Calculated properties

Calculations on PbSnTe2 (R-3m) with PET-MAD-S 1.6 (machine-learned potential) yield a volume per atom of 33.9 A^3/atom. With CHGNet 0.3.0 (machine-learned potential), we obtain for RbC8 (P6/mmm, No. 191) (-1.5% biaxial strain in the (0001) plane) a volume per atom of 14.8 A^3/atom. With PET-MAD-S 1.6 (machine-learned potential), we obtain for CuAlGeSe4 (I-4, No. 82) (-2% biaxial strain in the (100) plane) a volume per atom of 23.0 A^3/atom. With PBEsol, we obtain for FeNiF4 (Cmmm, No. 65) a volume per atom of 11.2 A^3/atom. With MACE-MPA-0 (machine-learned potential), we obtain for HfTa2MoC4 (R3m, No. 160) (+1.5% uniaxial strain along [1-100]) a volume per atom of 11.3 A^3/atom. As measured, unstrained ZnTe (F-43m) has a volume of 28.22 Å³/atom (diffraction). Calculations on ZnTe (+1% biaxial strain in the (001) plane) with PBE yield a volume per atom of 29.8 A^3/atom. As measured, TlPbI3 (Cmcm) has a volume of 40.81 Å³/atom (diffraction). Calculations on TlPbI3 (Cmcm, No. 63) with PET-MAD-S 1.6 (machine-learned potential) yield a volume per atom of 42.2 A^3/atom. Calculations on CdZnSeTe (R3m, No. 160) with MACE-MPA-0 (machine-learned potential) yield a volume per atom of 23.8 A^3/atom. Calculations on In2GaSbAs2 (Cm, No. 8) with PET-OMat-S (machine-learned potential) yield a volume per atom of 29.7 A^3/atom. With PET-OMat-S (machine-learned potential), we obtain for In2NP (P3m1, No. 156) (+0.8% biaxial strain in the (10-10) plane) a volume per atom of 21.2 A^3/atom. Calculations on TaHf2NbSi4 (Pmmm, No. 47) with PBEsol yield a volume per atom of 16.2 A^3/atom. Calculations on V2W2CN3 (Pmm2, No. 25) (-1% biaxial strain in the (001) plane) with PW91 yield a volume per atom of 9.6 A^3/atom. With MACE-MPA-0 (machine-learned potential), we obtain for NbTi2O6 (P-3m1, No. 164) a volume per atom of 10.0 A^3/atom. With PET-MAD-S 1.6 (machine-learned potential), we obtain for Sc2InB2N5 (Immm, No. 71) a volume per atom of 10.1 A^3/atom. Calculations on Al3P2As (P3m1, No. 156) (+0.75% uniaxial strain along [1-100]) with PBE yield a volume per atom of 21.8 A^3/atom. Measurements on SnS (Fm-3m) find a volume of 24.39 Å³/atom (diffraction). Calculations on rock-salt SnS with PBEsol yield a volume per atom of 23.5 A^3/atom. Calculations on IrNi3 (R-3m, No. 166) with SevenNet-0 (machine-learned potential) yield a volume per atom of 12.1 A^3/atom. Experiment gives unstrained CuInSe2 (I-42d) a volume of 24.26 Å³/atom (diffraction). With PET-OMAD-S (machine-learned potential), we obtain for chalcopyrite CuInSe2 (+0.5% biaxial strain in the (110) plane) a volume per atom of 24.2 A^3/atom. Calculations on CoPt2Cu (R3m, No. 160) with EAM (force field) yield a volume per atom of 13.2 A^3/atom. Calculations on RbAlPBr (Cc, No. 9) (+1% biaxial strain in the (100) plane) with PET-MAD-S 1.6 (machine-learned potential) yield a volume per atom of 32.6 A^3/atom. With PET-OMat-S (machine-learned potential), we obtain for CoPd2Ni3 (Amm2) (-1.2% biaxial strain in the (001) plane) a volume per atom of 12.3 A^3/atom. Calculations on GeSi2C2Sn (Imm2, No. 44) with PBEsol yield a volume per atom of 14.8 A^3/atom. Calculations on Co3Al (P-3m1, No. 164) with SevenNet-0 (machine-learned potential) yield a volume per atom of 11.8 A^3/atom. With LDA, we obtain for PbTiO2Se (P4/mmm, No. 123) a volume per atom of 15.7 A^3/atom.